Formula; Space group; Case; Method; Remark; Result; lab value
monoclinic InGa2NAs2; #8; -; PET-OMAD-S (machine-learned potential); -; ΔHf -0.1 eV per atom; -
rhombohedral sodium scandium selenide NaScSe2; #166; -; PBEsol; -; calculated smallest direct gap 1.882 eV; -
monoclinic zirconium titanium telluride ZrTiTe4; #10; -2% uniaxial strain along [001]; optB88-vdW; doubtful; D(E) averaged from about 0.2 eV below to about 0.2 eV above EF 0.378 states/eV per atom; -
4H-Ge; -; -2.4% uniaxial strain along [11-20]; GFN1-xTB (tight binding); without LO-TO splitting; ω_max(Γ) 239 cm^-1; unstrained Ge (diamond, Fd-3m): highest zone-centre phonon = 300.6 cm⁻¹ (Raman)
monoclinic lanthanum tungsten nitride LaWN3; #11; -; WC; -; calculated band gap 1.6 eV; LaWN3 (R3c): band gap = 1.2 eV (powder)
tetragonal strontium calcium selenide SrCaSe6; #81; -; r2SCAN; -; εs 22; -
trigonal PSeCl; #156; -; PBEsol+D3; -; ΔHf -0.4 eV per atom; -
monoclinic hafnium niobium titanium carbide HfNbTi2C4; #10; -; PET-OMat-S (machine-learned potential); without LO-TO splitting; ω_max(Γ) 704 cm^-1; -
tetragonal intermetallic Sc3IrRuTl; #139; -; SG4; -; average volume per atom 18 Å³/atom; -
Mo3WN8; P-6m2; -; PBEsol; -; average volume per atom 9 Å³/atom; -
orthorhombic aluminum vanadium oxide AlVO4; #63; -; LDA; -; calculated smallest direct gap 3.144 eV; -
trigonal Sn4Ge7C; #156; -; PBEsol; -; bulk modulus K 58 GPa; -
MoPt2; Immm; -1% uniaxial strain along [100]; r2SCAN; without LO-TO splitting; ω_max(Γ) 180 cm^-1; -
tetragonal AgIn3As2Te2; #115; -; PET-OMAD-S (machine-learned potential); -; ΔHf -0.2 eV per atom; -
La6N2Se3S; C2; -; PBEsol; -; "D(E) averaged from about 0.4 eV below to about 0.4 eV above EF 0.434 states/eV per atom; G_Hill 45.69 GPa; Young's modulus E in the Hill approximation 117.2 GPa; νH 0.282; vL (polycrystal) 4.763 km/s; S-wave velocity of the polycrystalline material 2.624 km/s"; -
AuCuInGaTe4; I-4; -; PET-OMAD-S (machine-learned potential); -; average volume per atom 30 Å³/atom; -
tetragonal B2NP; #115; +1% biaxial strain in the (001) plane; PBEsol; -; "lowest Γ-point phonon frequency excluding acoustic modes (imaginary reported as negative) 400.2 cm^-1; orientation-averaged phonon thermal conductivity at 300 K 94.34 W/(m K); phonon thermal conductivity κph in the plane normal to c at 300 K 95.10 W/(m K); lattice thermal conductivity in the c direction at 300 K 92.82 W/(m K); κl,avg (300 K, no isotope scattering) 99.61 W/(m K)"; -
monoclinic sodium lithium tin oxide Na2Li2SnO4; #12; -; revTPSS; doubtful: it includes the strain energy of another functional's geometry; ΔHf -1.8 eV per atom; -
rhombohedral magnesium vanadium iodide MgVI4; #166; +3.6% uniaxial strain along [11-20], other dimensions held; r²SCAN+D3(BJ); -; "mean nearest-neighbour distance 2.878 Å; shortest Mg nearest-neighbour distance 2.898 Å; distance from Mg to its farthest first-shell neighbor 2.950 Å"; -
Pb3SnTe4; P4/mmm; -; r²SCAN-L; -; average volume per atom 35 Å³/atom; -
monoclinic Sr4Sn2Si3Ge; #8; -; PBEsol; -; "D(E) averaged from about 0.4 eV below to about 0.4 eV above EF 0.407 states/eV per atom; G_Hill 29.97 GPa; Young's modulus E in the Hill approximation 74.11 GPa; highest Gamma-point phonon wavenumber of the calculated cell 407.4 cm^-1; excess enthalpy over a mechanical mixture of Cmmm Sr2SnGe2 and Cmmm Sr2SnSi2 1.586 meV/atom; νH 0.236"; -
BaMg2Ge2; I4/mmm; on the lattice of BaMg2Au2; PBEsol; -; calculated band gap 0.0 eV; -
rhombohedral scandium thallium indium chloride ScTl2InCl6; #146; -; HSE06; -; calculated band gap 4.0 eV; -
HfCuAg; I4mm; -; PET-OMat-S (machine-learned potential); -; lowest Γ-point phonon frequency excluding acoustic modes (imaginary reported as negative) 127.4 cm^-1; -
monoclinic Ba2Ga4SeS3Te4; #6; -; PET-MAD-S 1.6 (machine-learned potential); -; ΔHf -1.2 eV per atom; -
tetragonal intermetallic V2Pb; #139; on the lattice of Ta2Pb; LDA+SOC; -; "D(E) averaged from about 0.2 eV below to about 0.2 eV above EF 0.915 states/eV per atom; average electron speed at the Fermi level 2.486 10⁵ m/s"; -
tetragonal nickel palladium zinc arsenide NiPdZn2As2; #115; -; PBEsol+DMFT; -; calculated band gap 0.0 eV; -
orthorhombic intermetallic TaWNb4; #65; -; PBEsol; -; lowest Γ-point phonon frequency excluding acoustic modes (imaginary reported as negative) 129.7 cm^-1; -
tetragonal intermetallic Sc3Ag2Zn; #123; -; PBEsol; -; bulk modulus K 89 GPa; -
monoclinic sodium lithium tantalum oxide NaLi2Ta3O6; #8; -; r2SCAN; -; ΔHf -2.5 eV per atom; -
Y7ScO4; C2; -; MACE-MPA-0 (machine-learned potential); -; "G_Hill 43.20 GPa; Young's modulus E in the Hill approximation 110.7 GPa; highest Gamma-point phonon wavenumber of the calculated cell 348.6 cm^-1; excess enthalpy over a mechanical mixture of I41/amd Sc2O and I41/amd Y2O 12.60 meV/atom; νH 0.281; vL (polycrystal) 5.237 km/s"; -
MoRuIrO6; P3m1; +0.5% biaxial strain in the (0001) plane; HSE12s; -; net magnetization 0.2 μ_B/atom; -